First-principles data

compound & symmetry & observed & theory & result \\
\hline
BaLu2S4 & Cmcm & BaLu2S4 (Pnma): volume 24.44 Å³/atom (293 K, diffraction) & r2SCAN & volume 24.7 Å³/atom \\
NbTiLaO6 & P312 & - & r2SCAN & magnetic moment 0.00 μB/atom \\
Ni2NdSi2 & I4/mmm & - & r2SCAN & shear modulus 75.2 GPa; Young's modulus 191 GPa \\
Si7B6O23 & R3 & - & r2SCAN & magnetic moment 0.00 μB/atom \\
TbH2 & Fm-3m & density 7.4 g/cm³ (fluorite) & PBE & density 7.41 g/cm³; energy above competing phases -23 meV/atom; states at Fermi level 0.23 per eV per atom \\
FeNaGe2O6 pyroxene & - & - & r2SCAN+U & theoretical least direct gap 3.07 eV \\
Ti2O5B & C2/c & - & PBE & lead of parallel spins over the best other order 4 meV per magnetic atom \\
Na2ZrF6 & P-31m & - & PBE & density 3.16 g/cm³; energy above competing phases -10 meV/atom; cohesive energy 5.07 eV/atom \\
BiEu2KO & P4/mmm & - & r2SCAN & bulk modulus 45 GPa \\
ScSI & Pmmn & - & HSE06+D3 & theoretical least direct gap 2.57 eV; density 4.06 g/cm³; energy above competing phases -4 meV/atom \\
NiSnF6 & R-3 & - & HSE06 & narrowing of the HSE06 gap on aligning the spins 0.11 eV; HSE06 gap with parallel spins 5.30 eV \\
SnInPt2 & P-6m2 & - & r2SCAN & volume 20.3 Å³/atom \\
MgO2 & Pa-3 & formation enthalpy -148.9 kcal/mol (298 K) & HSE06 & formation energy -1.73 eV/atom \\
MgNaH2 & P4/mmm & - & r2SCAN & density 1.48 g/cm³; energy above competing phases 202 meV/atom; cohesive energy 1.92 eV/atom; states at Fermi level 0.17 per eV per atom \\
CH3NH3GeCl3 & R3m & - & HSE06 & theoretical least direct gap 3.50 eV \\
LiLaSnP2 & P21/m & - & r2SCAN & formation energy -0.85 eV/atom \\
PbSO4 & Ama2 & PbSO4 (Pnma): cohesive energy 2390.4 kJ/mol, or 4.1291 eV per atom (298.15 K, atomisation enthalpy at 298 K); PbSO4 (anglesite, Pnma): density 6.2 g/cm³ (given as specific gravity) & r2SCAN+rVV10 & density 6.36 g/cm³; energy above competing phases 47 meV/atom; cohesive energy 4.52 eV/atom \\
Y2Co7 & R-3m & Y2Co7 (phase not stated): saturation moment per atom 0.822 μB & r2SCAN & magnetic moment 1.14 μB/atom \\
BeHF & P3_2 & - & r2SCAN+rVV10 & formation energy -1.75 eV/atom \\
NiCo3N & Pm-3m & - & r2SCAN & magnetic moment 1.14 μB/atom \\
RuNb2B2 & P4/mbm & - & r2SCAN & density 8.64 g/cm³; energy above competing phases 44 meV/atom; cohesive energy 6.99 eV/atom; states at Fermi level 0.48 per eV per atom \\
Mo2Tl3LiO8 & P6_3mc & - & r2SCAN & magnetic moment 0.00 μB/atom \\
NdRbS2 & R-3m & - & r2SCAN+rVV10 & density 4.19 g/cm³; energy above competing phases -160 meV/atom \\
pyrite-type RuS2 & Pa-3 & - & PBE & bulk modulus 173 GPa \\